Computed values

compound & space group & case & method & remark & result & expt. \\
\hline
Co₃Rh & Pm-3m, No. 221 & - & r2SCAN meta-GGA & - & frequency of the lowest Γ-point optical mode (negative values denote imaginary frequencies) 162.8 1/cm & - \\
ordered In₀.₂₅Al₀.₇₅N & P3m1, No. 156 & pressurized to 4 GPa & r2SCAN meta-GGA & - & volume per atom 11.4 Å³ per atom & - \\
Nb₂C & P4₂/mnm, No. 136 & - & r2SCAN meta-GGA & - & product of resistivity and electron mean free path along the c direction 10.33 10⁻¹⁶ Ω m² & - \\
PbSb2O6-type CaSb₂O₆ & P-31m, No. 162 & (0001) in-plane biaxial strain of -3% & GGA-PBEsol & - & volume per atom 13.1 Å³ per atom & unstrained CaSb2O6 (P-31m): volume = 13.27 Å³/atom (294 K, diffraction) \\
CuAl₃ & Pm-3n, No. 223 & - & TM & - & volume per atom 14.7 Å³ per atom & - \\
Cd₂YSi₂ & I4/mmm, No. 139 & - & GGA-PBEsol & - & product of resistivity and electron mean free path along the c direction 11.43 10⁻¹⁶ Ω m² & - \\
Cu₂GaBO₄ & I-4, No. 82 & - & SevenNet-0 (machine-learned potential) & - & volume per atom 10.1 Å³ per atom & - \\
Cs₂Ga₂As₂O & C2/m, No. 12 & strained +6.75% in shear between [100] and [010] & PBE0 & - & calculated Eg (direct) 2.405 eV; E_strained − E_unstrained 9.007 meV/atom; τ 1.584 GPa & - \\
In₂AlBi₃ & Cm, No. 8 & - & GGA-PBEsol & without LO-TO splitting & highest Γ-point phonon frequency 184 1/cm & - \\
ZnB₂GeO₆ & R-3, No. 148 & - & MACE-MPA-0 (machine-learned potential) & - & volume per atom 9.1 Å³ per atom & - \\
BaNbO₃ & Cmmm, No. 65 & same cell size and shape as SrNbO₃ & HSE06 hybrid DFT & - & N(E) within ~0.4 eV of EF 0.201 states/eV per atom & - \\
BaCu2P2 & I4/mmm & - & PET-OMAD-S (machine-learned potential) & - & volume per atom 18.5 Å³ per atom & - \\
MgCd₃ZnTe₅ & R3m, No. 160 & - & PET-OMat-S (machine-learned potential) & without LO-TO splitting & highest Γ-point phonon frequency 258 1/cm & - \\
Rb₄AuICl₂ & P2/m, No. 10 & - & SOGGA & doubtful: it includes the strain energy of another functional's geometry & formation energy from the elements -1.33 eV/atom & - \\
Al4P3Sb & I-42m & - & GFN1-xTB (tight binding) & - & volume per atom 22.0 Å³ per atom & - \\
VPd₂Pt & P4/mmm, No. 123 & - & r2SCAN meta-GGA & - & net spin moment 0.34 Bohr magnetons per atom & - \\
AgCu₂Pt & I-4m2, No. 119 & - & EAM (force field) & - & Voigt–Reuss–Hill shear modulus 42.22 GPa; E_Hill 115.0 GPa; c11 158.3 GPa; c12 123.4 GPa; c13 126.5 GPa; c33 180.9 GPa & - \\
LaTiPd₂ & P4/mmm, No. 123 & same cell size and shape as LaScPd₂ & BEEF-vdW & doubtful & average electron speed at the Fermi level 2.674 10⁵ m/s & - \\
CdZnSi₂SbP₃ & P1, No. 1 & - & GGA-PBEsol & - & directionally averaged hole effective mass (harmonic mean) 0.219 m_e; Voigt–Reuss–Hill shear modulus 40.10 GPa; E_Hill 102.3 GPa; maximum zone-centre phonon frequency ω_max of the modelled cell 466.1 1/cm; alloy formation enthalpy from the I-4 parent compounds CdZnSi₂P₄ and CdZnSi₂Sb₄ 36.31 meV/atom; ν_VRH 0.275 & - \\
ilmenite-type CaPbO3 & R-3 & - & DFT-LDA & - & calculated Eg (direct) 1.690 eV & - \\
NaBiHf₂O₆ & Imm2, No. 44 & - & DFT-LDA & - & calculated band gap 3.01 eV & - \\
BaLaZn₂Si₂ & P-3m1, No. 164 & +2% equibiaxial strain in (0001), other strain components zero & r2SCAN meta-GGA & without LO-TO splitting & highest Γ-point phonon frequency 273 1/cm & - \\
B₂NP & P-4m2, No. 115 & (001) in-plane biaxial strain of -2% & HSE06 hybrid DFT & - & calculated band gap 1.45 eV & - \\
SnHg₄Se₄Te & R3m, No. 160 & - & r2SCAN+rVV10 & - & frequency of the lowest Γ-point optical mode (negative values denote imaginary frequencies) 16.55 1/cm & - \\